When Pt3La4O8 [No. 139] (constrained to the La4Ni3O8 lattice) is calculated with MACE-MPA-0 (machine-learned potential) (remark: without LO-TO splitting), the top optical phonon is 563 cm-1.
When Sr3OS2 [No. 164] is calculated with PBEsol, the bulk modulus is 61 GPa.
When hexagonal CdS (uniaxially strained by -2.25% along [1-100], zero transverse strain) is calculated with OFR2, the energy relative to the unstrained cell is 4.368 meV/atom and the uniaxial stress, positive in tension is -1.925 GPa.
We ran Stillinger-Weber (force field) on Zn3CdS3Se [No. 160] and found that its lowest optical phonon at the zone centre (negative if imaginary) is 59.40 cm⁻¹.
We ran WC on AlIn3S6 [Cm] (remark: doubtful) and found that its hole mass (harmonic mean over directions) is 0.799 m_e.
We ran PBEsol on CoMnZrGe [No. 216] (under biaxial strain of +3% in the (001) plane, other dimensions fixed) (remark: without LO-TO splitting) and found that its top optical phonon is 231 cm-1.
When CuSbS [No. 31] is calculated with r²SCAN, the lowest optical phonon at the zone centre (negative if imaginary) is 65.22 cm⁻¹.
We ran Stillinger-Weber (force field) on HgCd2S2Se [No. 44] and found that its shear modulus (Hill average) is 32.13 GPa, its Young's modulus (Hill average) is 81.63 GPa, its Poisson's ratio (Hill average) is 0.270, its longitudinal speed of sound in a polycrystal is 4.097 km/s, its transverse speed of sound in a polycrystal is 2.298 km/s and its elastic Debye temperature is 257.5 K.
We ran BLYP on MgCa [No. 221] (constrained to the CaZn lattice) and found that its theoretical band gap is 0.00 eV.
We ran v2-sregTM on In3GaAs4 [No. 164] (strained +4.5% in shear between [1-100] and [0001]) (remark: doubtful) and found that its density of states within about 0.2 eV of the Fermi level is 0.394 states/eV per atom.
We ran r²SCAN on LiMgAu2 [Cmmm] and found that its volume is 16.1 Å³/atom.
We ran PBEsol on CdMgGe2P4 [No. 82] and found that its static permittivity is 13.3.
We ran MACE-MPA-0 (machine-learned potential) on VHfTa2N4 [No. 99] (remark: without LO-TO splitting) and found that its top optical phonon is 544 cm-1.
We ran HSE06 on L12 SnNi3 (ε_[001] = +0.8%, uniaxial) and found that its theoretical band gap is 0.00 eV. Experiment gives unstrained SnNi3 (P63/mmc) a band gap of 0 eV (metallic, no gap).
When BaLaSn2O6 [Fm-3m] is calculated with SevenNet-l3i5 (machine-learned potential), the longitudinal speed of sound in a polycrystal is 5.944 km/s, the transverse speed of sound in a polycrystal is 3.343 km/s and the elastic Debye temperature is 450.6 K.
When rocksalt SnP is calculated with r²SCAN, the density of states within about 0.2 eV of the Fermi level is 0.307 states/eV per atom, the mean Fermi velocity is 14.28 10⁵ m/s, the shear modulus (Hill average) is 47.60 GPa, the Young's modulus (Hill average) is 119.5 GPa, the elastic constant C11 is 172.5 GPa and the elastic constant C12 is 35.98 GPa.
We ran LDA on SnSrF6 [No. 225] and found that its bulk modulus is 60 GPa.
We ran PET-OMat-S (machine-learned potential) on BC8 Si and found that its volume is 18.4 Å³/atom. In experiments on Si (Ia-3), the volume is 18.26 Å³/atom (diffraction).
We ran r²SCAN on PbSn3Mo2 [No. 42] and found that its volume is 21.3 Å³/atom.
We ran PBEsol on Cd4Al [Immm] (remark: without LO-TO splitting) and found that its top optical phonon is 187 cm-1.
We ran PBEsol on RuMoVTi [No. 216] and found that its elastic Debye temperature is 464.9 K.
We ran rVV10 on ZrHf2S3Te3 [No. 156] and found that its lowest optical phonon at the zone centre (negative if imaginary) is 18.28 cm⁻¹.
When ZrAgIn [F-43m] is calculated with r²SCAN (remark: doubtful: the gap is so narrow that the bands may be crossed or inverted), the theoretical smallest direct gap is 0.219 eV.
When Al4Cu5Ta [No. 123] is calculated with r²SCAN (remark: without LO-TO splitting), the top optical phonon is 315 cm-1.